At the PET-OMat-S (machine-learned potential) level, HfZrSe4 (Pc) (-1% biaxial strain in the (010) plane) shows an energy relative to the unstrained cell of 1.921 meV/atom and a mean in-plane stress, positive in tension of -1.325 GPa. According to SCAN, rhombohedral ZrMnO3 (R-3) has a theoretical band gap of 2.70 eV. At the DFT (PBEsol) level, trigonal In3Ni2 (P-3m1) shows a theoretical band gap of 0.00 eV. At the DFT-LDA level, InB5N5P (P3m1) shows a density of states within about 0.4 eV of the Fermi level of 0.145 states/eV per atom. At the PBE+D3(BJ) level, AgGaSSe (Pm) (-1.5% biaxial strain in the (010) plane) shows a lattice constant b of 3.840 Å, a lattice constant c of 10.25 Å, a density of 6.434 g/cm³, a mean distance to the nearest neighbour of 2.516 Å, a shortest distance from Ag to its first shell of neighbours of 2.489 Å and a strain normal to the (010) plane of 1.420 %. According to DFT (r2SCAN), AgCu2Au (P3m1) (+2.4% biaxial strain in the (10-10) plane) has a density of states within about 0.2 eV of the Fermi level of 0.281 states/eV per atom and a mean Fermi velocity of 11.76 10⁵ m/s. According to DFT (PBEsol), In4SeS3 (P3m1) has a hole mass (harmonic mean over directions) of 0.200 m_e. According to PBEsol+SOC, orthorhombic HgCdSeTe (Pmm2) (-1% biaxial strain in the (001) plane) has a volume of 31.2 Å³/atom. According to r²SCAN+D3(BJ), vacancy-ordered double perovskite SnCs2Cl6 (Fm-3m) (+0.8% uniaxial strain along [001]) (remark: doubtful) has a hole mass (harmonic mean over directions) of 1.708 m_e. Experiment gives KO4Cl (Pnma) at ambient pressure a band gap of 6.0 eV (approximate value). At the HSE06@PBE level, KO4Cl (F-43m) (at 1.5 GPa) shows a theoretical smallest direct gap of 7.180 eV. According to GW (G0W0 from PBE), trigonal InSc2N3 (P-3m1) (+2% biaxial strain in the (0001) plane) has a theoretical smallest direct gap of 3.283 eV. According to HSE06@PBE, rhombohedral SnSi3 (R3m) has a theoretical band gap of 0.63 eV. According to DFT (PBE), rhombohedral GaIn3P3As (R3m) has a volume of 26.0 Å³/atom. At the PET-OMat-S (machine-learned potential) level, hexagonal CoP (P-6m2) shows an energy relative to the Pnma structure of 257.2 meV/atom. Experiment gives unstrained Si (Fd-3m) a smallest direct gap of 3.4 eV (300 K). At the hybrid DFT (HSE06) level, 2H-Si (+2.4% uniaxial strain along [0001], other dimensions held) shows a theoretical smallest direct gap of 1.900 eV. According to DFT (PBEsol), a sheet of WTe2 (-0.8% uniaxial strain in its plane, at right angles to a shortest lattice vector) (remark: without LO-TO splitting) has a highest zone-center phonon of 249 cm-1. According to PBE+D3(BJ), trigonal WTaSSe3 (P3m1) has a formation energy of -0.78 eV/atom. In the lab, Y (P63/mmc) at ambient pressure shows a volume of 33.01 Å³/atom (diffraction). According to DFT (PBEsol), Y (Im-3m) (at 6 GPa) has a volume of 27.7 Å³/atom. According to DFT (PBE), orthorhombic YScMgO4 (Aem2) (at 12 GPa) has a lattice constant a of 5.387 Å, a lattice constant b of 5.233 Å, a lattice constant c of 11.02 Å, a density of 4.749 g/cm³, a mean distance to the nearest neighbour of 1.970 Å and a shortest distance from O to its first shell of neighbours of 1.924 Å. According to DFT (r2SCAN), YIn3Al2N6 (Cm) has a theoretical smallest direct gap of 1.291 eV. At the revPBE level, tetragonal TiZrHf2Ba4O12 (I4mm) shows a theoretical band gap of 2.68 eV. According to DFT (PBE), orthorhombic NiCoSi2 (Pmn2_1) has a volume of 12.0 Å³/atom. According to PET-OMat-S (machine-learned potential), WSnS4 (P3m1) (remark: doubtful: it includes the strain energy of another functional's geometry) has a formation energy of -0.35 eV/atom. According to HSE06@PBE, monoclinic PtHfS4 (P2/m) (+1.5% biaxial strain in the (100) plane) has a theoretical band gap of 1.37 eV.